When MgZr$_{2}$In (I4/mmm, tetragonal) is calculated with PET-OMat-S (machine-learned potential), the volume is 21.9 Å³/atom.
When Zr$_{6}$MnIn$_{2}$ (P$\bar{6}$2m, hexagonal) is calculated with PET-OMat-S (machine-learned potential), the volume is 21.7 Å³/atom.
When Pt$_{8}$In (I4/mmm, tetragonal) is calculated with hybrid DFT (HSE06), the volume is 15.5 Å³/atom.
When MgPtAgGa (F$\bar{4}$3m, cubic) is calculated with PET-OMAD-S (machine-learned potential), the volume is 15.6 Å³/atom.
We ran DFT (PBEsol) on LaPbO$_{2}$Cl (P2$_{1}$/m, monoclinic) and found that its volume is 22.1 Å³/atom.
When PtPd$_{2}$Cu (Cmcm, orthorhombic) is calculated with EAM (force field), the volume is 13.9 Å³/atom.
When Mg$_{4}$AlGa$_{3}$Te$_{4}$Se$_{6}$ (Cm, monoclinic) is calculated with PET-OMAD-S+D3(BJ) (machine-learned potential), the volume is 24.1 Å³/atom.
We ran DFT (r2SCAN) on MoNi$_{2}$Si$_{2}$ (P4/mbm, tetragonal) and found that its volume is 11.8 Å³/atom.
We ran DFT-LDA on Rb$_{3}$ScF$_{6}$ (Fm$\bar{3}$m, cubic) and found that its volume is 18.5 Å³/atom.
We ran vdW-DF2 on Mg$_{2}$ZnS$_{2}$Se (Cmc2$_{1}$, orthorhombic) and found that its volume is 24.8 Å³/atom.
We ran hybrid DFT (HSE06) on Pb$_{4}$SnS$_{3}$Se$_{2}$ (Imm2, orthorhombic) and found that its volume is 27.3 Å³/atom.
When V$_{2}$Se$_{3}$ (P2$_{1}$/m, monoclinic) is calculated with PET-OMat-S (machine-learned potential), the volume is 18.7 Å³/atom.
We ran AM05 on AgGaTe$_{2}$ (P$\bar{4}$m2, tetragonal) and found that its volume is 31.0 Å³/atom. Experimentally, AgGaTe2 (I-42d) has a volume of 29.51 Å³/atom (diffraction).
When Li$_{2}$BaCd$_{2}$Ge$_{2}$ (C2/m, monoclinic) is calculated with PET-OMat-S (machine-learned potential), the volume is 23.4 Å³/atom.
We ran PET-MAD-S 1.6 (machine-learned potential) on Ta$_{4}$Mo$_{5}$ (I4/mmm, tetragonal) and found that its volume is 16.7 Å³/atom.
We ran EAM (force field) on TiPdNiAl (F$\bar{4}$3m, cubic) and found that its volume is 15.4 Å³/atom.
When LuSc$_{3}$H$_{4}$O$_{4}$Se$_{4}$ (Cm, monoclinic) is calculated with DFT (PBEsol), the volume is 14.3 Å³/atom.
When MgHfPtZn (F$\bar{4}$3m, cubic) is calculated with PET-OMAD-S (machine-learned potential), the volume is 16.6 Å³/atom.
We ran hybrid DFT (HSE06) on CsK$_{2}$Au$_{3}$C$_{6}$ (C2/m, monoclinic) and found that its volume is 26.7 Å³/atom.
When V$_{5}$Sn (Cmmm, orthorhombic) is calculated with DFT (r2SCAN), the volume is 14.4 Å³/atom.
We ran DFT (r2SCAN) on Ba$_{6}$Mo$_{3}$WO$_{18}$ (R3, rhombohedral) and found that its volume is 14.8 Å³/atom.
We ran optPBE-vdW on TiWCoNi (Pmmm, orthorhombic) and found that its volume is 13.2 Å³/atom.
We ran DFT (PBEsol) on Zr$_{4}$InGeN$_{2}$ (P$\bar{6}$m2, hexagonal) and found that its volume is 16.3 Å³/atom.
When WMoRu6 (P-3m1) is calculated with PET-OMAD-S (machine-learned potential), the volume is 13.8 Å³/atom.
We ran hybrid DFT (HSE06) on CuInTeS (Cc, monoclinic) and found that its volume is 25.8 Å³/atom.
We ran PET-OMat-S (machine-learned potential) on Mn3Si (Pmmn) and found that its volume is 11.3 Å³/atom. Measurements on Mn3Si (Fm-3m) find a volume of 11.71 Å³/atom (diffraction).
When ZnAl$_{2}$Se$_{4}$ (Fd$\bar{3}$m, cubic) is calculated with DFT (PBEsol), the volume is 21.0 Å³/atom. As measured, ZnAl2Se4 (I-4) has a volume of 23.58 Å³/atom (diffraction).
We ran Tersoff (force field) on hexagonal diamond Si (P6$_{3}$/mmc, hexagonal) and found that its volume is 20.0 Å³/atom. As measured, Si (Fd-3m) has a volume of 20.02 Å³/atom (300 K, diffraction).
We ran SevenNet-0 (machine-learned potential) on In$_{2}$Al$_{6}$AsPSb$_{6}$ (Cm, monoclinic) and found that its volume is 29.4 Å³/atom.
We ran MACE-MPA-0 (machine-learned potential) on MoPd$_{7}$Rh (Fmm2, orthorhombic) and found that its volume is 15.2 Å³/atom.
We ran DFT (r2SCAN) on Cu$_{4}$Zn$_{2}$SnGeSe$_{8}$ (Amm2, orthorhombic) and found that its volume is 22.5 Å³/atom.
When Mg6In2Ga (Immm) is calculated with DFT (r2SCAN), the volume is 21.5 Å³/atom.